crystal & space group & system & method & remark & magnetic moment [Bohr magnetons per atom] & measured \\
\hline
spinel copper(II) gallate & Fd-3m & - & SOGGA & - & 0.14 & - \\
intermetallic VCuPd$_{2}$ & I-4m2 & - & HSE12s & - & 0.63 & - \\
intermetallic MoRu & Pm-3m & - & r2SCAN & - & 0.63 & - \\
BaIrPdO$_{6}$ (barium iridium palladium oxide) & P312 & -2.4% (0001) biaxial strain & MS1 & - & 0.33 & - \\
CsCl-type VFe & - & -3% (001) biaxial strain & PBEsol & - & 0.35 & unstrained VFe (Pm-3m): net moment 0.41 μB/atom (roughly) \\
MnZn$_{3}$Se$_{4}$ (manganese zinc selenide) & P-42m & - & HISS & - & 0.00 & - \\
intermetallic Co$_{2}$Pt$_{2}$IrAl & P4mm & at the lattice parameters of Co$_{2}$Pt$_{2}$NiAl & LDA & - & 0.53 & - \\
MgFe$_{2}$O$_{3}$ (magnesium iron oxide) & C2/m & at 4.5 gigapascals & optB88-vdW & not the ground state & 0.00 & - \\
intermetallic Ti$_{2}$Au$_{3}$Ag & P4mm & at the lattice parameters of Sc$_{2}$Au$_{3}$Ag & HSE06 & - & 0.33 & - \\
intermetallic ZrFe$_{3}$Co$_{2}$ & Imm2 & - & MS1 & - & 1.67 & - \\
intermetallic Cu$_{8}$Co & I4/mmm & at the lattice parameters of Cu$_{8}$Al & vdW-DF-cx & - & 0.13 & - \\
FeGaSi & F-43m & on the lattice of FeGaGe & HSEsol & doubtful: the cells may be in different spin or electronic states, so their differences needn't come from the stated change & 0.70 & - \\